DFT results

CHGNet 0.3.0 (machine-learned potential) predicts that wurtzite GaP (space group P63mc) has a volume of 20.8 Å³ per atom. When GaP (F-43m) is measured, the volume is 20.24 Å³/atom (diffraction).

PET-OMAD-S (machine-learned potential) predicts that fluorite-type BaCl₂ has a volume of 31.7 Å³ per atom. Experiment gives it a volume of 32.95 Å³/atom (diffraction).

LDA gives γ-TiAl (ε_[110] = -1%, uniaxial) a volume of 15.3 Å³ per atom.

rigid-ion Morse (force field) gives tetragonal GeO₂ (at 6 GPa) a volume of 9.2 Å³ per atom. Experiment gives GeO2 (P42/mnm) at ambient pressure a volume of 9.26 Å³/atom (diffraction).

r2SCAN gives AuAg₂In (space group P3m1) a volume of 18.8 Å³ per atom.

LAK gives ZnSe (space group P6₃/mmc) a volume of 19.8 Å³ per atom. As measured, ZnSe (F-43m) has a volume of 22.55 Å³/atom (diffraction).

LDA predicts that wurtzite CdS (space group P63mc) (at 6 GPa) has a volume of 22.1 Å³ per atom. Measurements on CdS (P63mc) at ambient pressure find a volume of 25.12 Å³/atom (diffraction).

PBEsol predicts that KF (space group Fm-3m) has a volume of 18.5 Å³ per atom. In the lab, it shows a volume of 19.11 Å³/atom (diffraction).

PBEsol predicts that alpha-NiS (space group P63/mmc) (-0.8% uniaxial strain along [1-100]) has a volume of 12.7 Å³ per atom. In experiments on unstrained NiS (P63/mmc), the volume is 13.71 Å³/atom (300 K, diffraction).

PET-OMAD-S (machine-learned potential) gives GaAlN2 (space group R3m) a volume of 10.9 Å³ per atom.

PET-MAD-S 1.6 (machine-learned potential) predicts that Ca₄S₃O (space group Pm3̄m) has a volume of 21.3 Å³ per atom.

GFN1-xTB (tight binding) gives zinc-blende AlP (at 1 GPa) a volume of 21.2 Å³ per atom.

PET-OMAD-S (machine-learned potential) gives CoAl (space group R3̄m) a volume of 11.2 Å³ per atom.

r2SCAN predicts that NiRuAl₂ (space group P4/mmm) has a volume of 12.6 Å³ per atom.

PET-OMat-S (machine-learned potential) gives cristobalite-type BAsO4 (space group I-4) (at 6 GPa) a volume of 10.9 Å³ per atom. As measured, BAsO4 (I-4) at ambient pressure has a volume of 11.26 Å³/atom (diffraction).

RPBE gives TiNbN (space group P3m1) a volume of 13.3 Å³ per atom.